Calculated properties

* AlYSc₂O₆ (space group Cm), neutral Sc vacancy (VSc) (site 1 of 2), 30-atom simulation cell: GGA-PBEsol (remark: doubtful: the moment doesn't fit the electron count, so bands are partly filled on this k-mesh) net spin moment of the cell 1.754 μB, largest spin moment on one atom 0.361 μB
* AlScGaIn₃N₆ (space group Cm): HSE calculated band gap 2.1 eV
* orthorhombic germanium(II) selenide, two-dimensional (2D) nanosheet, number of layers: 1: HSE06@PBE calculated smallest direct gap 1.607 eV [experiment: GeSe (Pnma): smallest direct gap 1.52 eV (nanostructure, 4 layers, diffuse reflectance)]
* ordered W₀.₇₅Mo₀.₂₅Se₂ (space group Pmm2), neutral W vacancy (VW) (site 3 of 3), supercell size: 24 atoms, reference: pure elements: DFT-LDA (remark: doubtful: it includes the strain energy of another functional's geometry) formation energy 5.0 eV
* beta-TaNO (space group P21/c), (001) surface, 5.1 Å film: SevenNet-0+D3(BJ) (machine-learned potential) surface energy 1.7 J/m2
* galena (PbS) (space group Fm-3m), (110) surface, 4.3 Å film: PET-OMat-S (machine-learned potential) surface energy 0.2 J/m2
* Sn₂ZrS₆ (space group C2/m), two-dimensional (2D) nanosheet, number of layers: 1: DFT-LDA calculated smallest direct gap 1.226 eV
* AlGaS₃ (space group C2/m), (0 0 1) facet, t_film = 6.9 Å: GGA-PBE surface energy 0.5 J/m2
* ordered Sn₀.₅Ge₀.₅O₂ (space group I4₁md), (1 1 0) facet, t_film = 9.4 Å: DFT-LDA ionization potential 8.2 eV
* CdCaF₄ (space group R3̄m), (112̄0) facet, t_film = 5.7 Å: PBE+D4 ionization potential 6.8 eV
* breithauptite (nickel monoantimonide), (101̄0) facet, t_film = 10.3 Å: PET-OMat-S (machine-learned potential) surface energy 0.9 J/m2
* trigonal tellurium, (0001) facet, t_film = 9.9 Å: PBE+D3(BJ) surface energy 0.6 J/m2